Calculated properties

tetragonal Pd-Cu-Cd compound Pd2CuCd (P4/mmm, no. 123); PBEsol; B0: 159 GPa
cubic Th-Mn compound Th6Mn23 (Fm-3m, no. 225); r2SCAN; B0: 68 GPa
hexagonal Ba-Pd-Bi compound BaPdBi (P-6m2, no. 187); r2SCAN; B0: 48 GPa
orthorhombic lithium cuprate (Immm, no. 71); r2SCAN; B0: 100 GPa
hexagonal Y-Pt-In compound YPtIn (P-62m, no. 189); r2SCAN; B0: 110 GPa
rhombohedral K2Sn2O3; r2SCAN; B0: 33 GPa
rocksalt beryllium oxide; r2SCAN; B0: 261 GPa; vs measured: BeO (P63mc): bulk modulus 224.4 GPa
orthorhombic TlMoO2(PO4) (Fddd, no. 70); r2SCAN; B0: 46 GPa
orthorhombic TmBCO (Pmmm, no. 47); r2SCAN; B0: 127 GPa
monoclinic Co-Ir compound Co5Ir (C2/m, no. 12); r2SCAN; B0: 215 GPa
tetragonal In4AsSe3 (I4/mmm, no. 139); r2SCAN+rVV10; B0: 66 GPa
C15 ScFe2; r2SCAN; B0: 113 GPa
InGaN2 (Pmc21); r2SCAN; B0: 165 GPa
TiIrGe (Pnma); r2SCAN; B0: 205 GPa
double perovskite barium zinc tungstate; r2SCAN; B0: 142 GPa
monoclinic Hf4ON (P21/c, no. 14); r2SCAN; B0: 187 GPa
orthorhombic yttrium bismuth oxide (Y3BiO7) (Cmcm, no. 63); r2SCAN; B0: 157 GPa
monoclinic Sr-Ag-In compound SrAg2In3 (C2/m, no. 12); r2SCAN; B0: 54 GPa
Sc5ZrN4 (C2/m); r2SCAN; B0: 151 GPa
RbGeIO6 (P312); r2SCAN; B0: 62 GPa
hexagonal Hf-Cu-Pb compound Hf5CuPb3 (P63/mcm, no. 193); r2SCAN; B0: 117 GPa
rhombohedral Pd8GeTe2 (R3c, no. 161); r2SCAN; B0: 143 GPa
tetragonal Nb-Zn-Al compound NbZn2Al (P4/mmm, no. 123); r2SCAN; B0: 137 GPa
orthorhombic La-Ni-Zn compound La2Ni2Zn (Immm, no. 71); r2SCAN; B0: 74 GPa
Rb2Sn2O3 (Pnma); r2SCAN+rVV10; B0: 16 GPa
hexagonal Ta5Ge3B (P63/mcm, no. 193); r2SCAN+rVV10; B0: 223 GPa
hexagonal Li-Au-Sn compound LiAu3Sn4 (P63mc, no. 186); r2SCAN; B0: 72 GPa
zincblende cadmium sulfide (F-43m, no. 216); r2SCAN; B0: 60 GPa; vs measured: CdS (hexagonal, P63mc): bulk modulus 59 GPa (polycrystal, 293 K)
monoclinic gallium tin oxide (Ga4SnO8) (C2/m, no. 12); r2SCAN; B0: 165 GPa
cubic V-Mn-Ga compound V6MnGa (Pm-3, no. 200); r2SCAN; B0: 167 GPa
hexagonal lanthanum fluoride (P63/mmc, no. 194); r2SCAN; B0: 122 GPa; vs measured: LaF3 (tysonite, P-3c1): bulk modulus 104.9 GPa
LiNiPO4 (Cmcm); r2SCAN+U; B0: 134 GPa; vs measured: LiNiPO4 (Pnma): bulk modulus 94 GPa (powder, synchrotron XRD in a diamond anvil cell to 39.7 GPa)